## CuGaO$_{3}$ (No. 148)
r²SCAN+rVV10 results
highest magnetic moment on any atom: 1.02 μ_B
J$_{s}$: 0.00 T
energy of the lowest non-ferromagnetic order relative to the ferromagnetic state: -9 meV per magnetic atom

## CaCr$_{2}$Se$_{4}$ (No. 227)
DFT (r2SCAN) results
highest magnetic moment on any atom: 3.03 μ_B
J$_{s}$: 0.41 T
energy of the lowest non-ferromagnetic order relative to the ferromagnetic state: 29 meV per magnetic atom

## Al$_{3}$NiZr$_{2}$ (No. 194)
DFT (r2SCAN) results
highest magnetic moment on any atom: 0.48 μ_B
J$_{s}$: 0.20 T
absolute DOS spin polarization at E$_{F}$: 44 %
energy of the lowest non-ferromagnetic order relative to the ferromagnetic state: 21 meV per magnetic atom

## Cs$_{2}$F$_{6}$Mo (No. 164)
r²SCAN+U results
remark: the magnetic order is undecided
highest magnetic moment on any atom: 1.12 μ_B
J$_{s}$: 0.14 T
energy of the lowest non-ferromagnetic order relative to the ferromagnetic state: 0.0 meV per magnetic atom

## FeO$_{3}$Sr (No. 166)
DFT (r2SCAN) results
highest magnetic moment on any atom: 3.51 μ_B
J$_{s}$: 0.61 T
absolute DOS spin polarization at E$_{F}$: 100 %
energy of the lowest non-ferromagnetic order relative to the ferromagnetic state: 16 meV per magnetic atom
measured: FeO3Sr (Pm-3m): saturation moment per atom 0.7 μB (in a saturating field, 4 K, pulsed-field magnetization along [111]); FeO3Sr (cubic perovskite, Pm-3m): ordered moment 2.96 μB (single crystal, for Fe, 2 K, single-crystal neutron diffraction)

## MnO$_{4}$Ru (No. 109)
DFT (r2SCAN) results
highest magnetic moment on any atom: 2.47 μ_B
J$_{s}$: 0.00 T
absolute DOS spin polarization at E$_{F}$: 0.0 %

## Au$_{7}$Gd$_{3}$Pd$_{2}$ (No. 123)
DFT (r2SCAN) results
highest magnetic moment on any atom: 7.05 μ_B
J$_{s}$: 0.00 T
absolute DOS spin polarization at E$_{F}$: 0.0 %
energy of the lowest non-ferromagnetic order relative to the ferromagnetic state: -5.9 meV per magnetic atom

## GdCoC2 (Amm2)
DFT (r2SCAN) results
highest magnetic moment on any atom: 6.97 μ_B
J$_{s}$: 1.66 T
absolute DOS spin polarization at E$_{F}$: 32 %
energy of the lowest non-ferromagnetic order relative to the ferromagnetic state: 2 meV per magnetic atom